DFT results

compound	symmetry	case	experiment	method	remark	result
CsRbH2Cl4	I422	-	-	WC	-	second-order elastic constant C$_{33}$ 18.76 GPa; second-order elastic constant C$_{44}$ 5.12 GPa; isotropic Poisson ratio (VRH) 0.294; isotropic aggregate V$_P$ 2.731 km/s; transverse elastic wave velocity in the polycrystal 1.476 km/s; elastic-constant Debye temperature T$_D$ 161.4 K
ordered W$_{1.5}$Mo$_{0.5}$AlC	P3m1	-	-	PBEsol+DMFT	-	max. long-lived d moment (PM state) 0.141 μ_B; largest instantaneous d-electron local moment 1.752 μ_B; ratio of the quasiparticle effective mass to the band mass 1.031
VTiSi$_2$C$_4$	P3m1	on the lattice of WTiSi2C4	-	hybrid DFT (HSE06)	-	calculated band-gap energy 0.00 eV
Cd$_3$S$_2$Se	Immm	-	-	hybrid DFT (HSE06)	-	d$_{max}$ from Cd to its first coordination shell 2.829 Å
CaZnGa$_2$Al	I-4m2	-	-	DFT (r2SCAN)	-	minimum optical phonon frequency ω$_{min}$ at the Γ point (imaginary modes negative) 89.44 1/cm
Cu3BiSe4	C2/m	-	-	DFT-PBEsol	-	cell volume per atom 19.7 Å3/atom
ordered Al$_{0.5}$Ga$_{1.5}$PN	I4/mmm	-	-	hybrid DFT (HSE06)	doubtful: the cell and its end members may not have kept one structure	enthalpy of mixing ΔH$_{mix}$ from the P4/mmm end members Ga$_2$PN and Al$_2$PN 1.132 meV atom⁻¹
VCuNi	P-6m2	on the lattice of VPtNi	-	hybrid DFT (HSE06)	doubtful	largest local spin magnetic moment μ$_{spin}$ 0.834 μ_B
ScCu$_4$ZnAl$_2$	P4/mmm	-	-	DFT (r2SCAN)	-	average DOS within approximately ±0.2 eV of the Fermi level 0.360 states/eV per atom
ZrGa$_2$	P6/mmm	-	-	r2SCAN+SOC	-	average DOS within approximately ±0.2 eV of the Fermi level 0.166 states/eV per atom
zinc-blende HgTe	-	-	volume = 33.85 Å³/atom (diffraction)	DFT (r2SCAN)	-	cell volume per atom 35.5 Å3/atom
PtZnIn$_2$	P6$_3$/mmc	-	-	DFT (r2SCAN)	-	formation enthalpy -0.29 eV per atom
Cd3Mg4S6Se	R3m	-	-	DFT (r2SCAN)	without LO-TO splitting	highest Γ-point phonon frequency 393 1/cm
CsPSSe$_2$	Immm	-	-	DFT (r2SCAN)	-	cell volume per atom 34.0 Å3/atom
BaCuGa$_2$	R-3m	-	-	DFT-PBEsol	-	average DOS within approximately ±0.2 eV of the Fermi level 0.737 states/eV per atom; ⟨v$_F$⟩ 4.620 10⁵ m/s; modulus of rigidity (Hill average) 27.86 GPa; aggregate Young's modulus Y (VRH) 71.01 GPa; second-order elastic constant C$_{11}$ 109.2 GPa; second-order elastic constant C$_{12}$ 37.46 GPa
NbPt$_2$Se$_4$Te$_2$	C2/m	on the lattice of VPt2Se4Te2	-	r2SCAN+rVV10	-	calculated band-gap energy 0.00 eV